Calculated properties

compound & space group & system & observed & functional & remark & result \\
\hline
Cr$_{3}$WO$_{6}$ (chromium tungsten oxide) & #148 & - & - & r²SCAN+U & - & formation energy -2.2 eV atom⁻¹ \\
Th2Co15Br2 & P-3 & - & - & r2SCAN & - & formation energy -0.2 eV atom⁻¹ \\
Ba$_{2}$AlF$_{7}$ (barium aluminum fluoride) & #84 & - & - & DD-RSH-CAM with spin-orbit coupling & - & calculated VBM–CBM gap 12.7 eV \\
Ta$_{3}$Ni$_{5}$Si (tantalum nickel silicide) & #193 & partner: Al(111) & - & a learned potential, on a structure that it relaxed and DFT didn't & - & adhesion work with the aluminum (111) surface predicted by a machine-learned interatomic potential on its own optimized geometry, without DFT optimization 4.45 J m⁻² \\
KMn$_{4}$Ru$_{2}$Te$_{2}$ (potassium manganese ruthenium telluride) & #139 & - & - & r2SCAN & - & maximum local moment m$_{max}$ 3.68 μ_B; volume magnetization μ$_{0M}$ 0.00 T; unsigned degree of spin polarisation at E$_{F}$ 0.0 %; E(lowest non-FM order) − E(FM) -248 meV per magnetic atom \\
NdZnPO & #166 & - & saturation moment per atom 0.42 μB (trigonal rhombohedral bilayer triangular lattice, single crystal, in a saturating field, magnetization) & r2SCAN & 4f moments left out & net magnetic moment μ 0.0 μB per atom \\
CaZn(CO$_{3}$)$_{2}$ & #148 & - & density 3.445 g/cm³ (minrecordite, calculated from measured cell, X-ray density) & r2SCAN & - & volumetric mass density 3.50 g/cm^3; energy above the lowest-energy combination of other phases 1 meV/atom; atomization energy per atom 5.59 eV atom⁻¹ \\
Heusler Co$_{2}$MnSi & - & double counting: fixed, kelvin: 600 & Co2MnSi (full-Heusler, Fm-3m): band gap 0 eV (metallic, no gap) & PBEsol+DMFT at 600 K with a fixed double counting, paramagnetic & - & DMFT gap in the paramagnetic phase 0.0 eV; largest long-lived local moment along one axis in paramagnetic DMFT 3.3 μ_B; largest instantaneous local magnetic moment along one axis from DMFT 3.50 μ_B \\
Sc$_{2}$Ni$_{6}$B (scandium nickel boride) & #225 & - & - & r2SCAN & the magnetic order is undecided & maximum local moment m$_{max}$ 0.15 μ_B; volume magnetization μ$_{0M}$ 0.09 T; unsigned degree of spin polarisation at E$_{F}$ 48 %; E(lowest non-FM order) − E(FM) 3 meV per magnetic atom \\
alpha-FeF$_{3}$ & - & - & formation enthalpy -1041.8 kJ/mol (D0_12, 298 K) & r²SCAN+U & - & formation energy -2.6 eV atom⁻¹ \\
BaCaAlF$_{7}$ (barium calcium aluminum fluoride) & #113 & - & - & r2SCAN & - & formation energy -4.0 eV atom⁻¹ \\
CuNi3O4 & P4/mmm & - & - & r2SCAN & - & volume 9 Å³/atom \\
Nd$_{2}$Cr$_{9}$O$_{10}$ (neodymium chromium oxide) & #111 & - & - & r2SCAN & 4f levels left out & calculated VBM–CBM gap 0.7 eV \\
Sc2N & R-3m & - & - & r2SCAN & - & volumetric mass density 3.61 g/cm^3; atomization energy per atom 5.69 eV atom⁻¹; electronic density of states at the Fermi level N(E$_{F}$) 0.748 per eV per atom \\
LaCo$_{2}$As$_{2}$ (lanthanum cobalt arsenide) & #139 & - & - & r2SCAN & - & calculated VBM–CBM gap 0.0 eV \\
Fe$_{3}$In$_{2}$F$_{15}$ (iron indium fluoride) & #123 & - & - & r²SCAN+U & - & volumetric mass density 3.59 g/cm^3; energy above the lowest-energy combination of other phases 47 meV/atom \\
CdCl2-type MnCl$_{2}$ & - & - & - & r²SCAN+U+rVV10 & - & minimum coincidence cell area A$_{min}$ on ZnO(0001) for misfit up to 2% 90 Å²; ε$_{misfit}$ on ZnO(0001) (best simple lattice match) 6.1 % \\
Heusler Pd2MnAl & Fm-3m & - & - & r2SCAN & - & volumetric mass density 8.41 g/cm^3; energy above the lowest-energy combination of other phases 17 meV/atom; atomization energy per atom 4.47 eV atom⁻¹; electronic density of states at the Fermi level N(E$_{F}$) 0.41 per eV per atom \\
SrGeO4H2 & I-42d & - & - & HSE06 & - & calculated VBM–CBM gap 6.2 eV \\
SrTcO$_{3}$ (strontium technetium oxide) & #62 & transition: Néel & SrTcO3 (perovskite): Néel temperature 1023 K & r²SCAN linear response, Monte Carlo & - & T_N (linear response) 791 K \\
Mn$_{4}$AsP$_{3}$ & #187 & - & - & r2SCAN & - & volumetric mass density 5.18 g/cm^3; energy above the lowest-energy combination of other phases 156 meV/atom; atomization energy per atom 3.62 eV atom⁻¹; electronic density of states at the Fermi level N(E$_{F}$) 0.26 per eV per atom \\
Co$_{5}$Si$_{2}$ (cobalt silicide) & #166 & - & - & PBE & - & volumetric mass density 7.68 g/cm^3; energy above the lowest-energy combination of other phases 94 meV/atom; atomization energy per atom 5.17 eV atom⁻¹; electronic density of states at the Fermi level N(E$_{F}$) 0.89 per eV per atom \\
BaSr$_{2}$AlO$_{4}$F & #140 & - & - & r2SCAN & - & misfit strain for the best symmetry-preserving match to Si(001) 11.6 %; area of the smallest cell lattice-matched to silicon (001) to within 2% 163 Å²; misfit strain for the best simple symmetry-preserving match to Si(001) 11.6 %; misfit strain for the best simple lattice match to Si(001) 11.6 % \\
Ag$_{6}$Mo$_{2}$O$_{7}$IF$_{3}$ & #156 & - & - & r2SCAN & - & misfit strain for the best symmetry-preserving match to Si(111) 0.7 %; area of the smallest cell lattice-matched to silicon (111) to within 2% 51 Å²; misfit strain for the best simple symmetry-preserving match to Si(111) 0.7 %; misfit strain for the best simple lattice match to Si(111) 0.7 % \\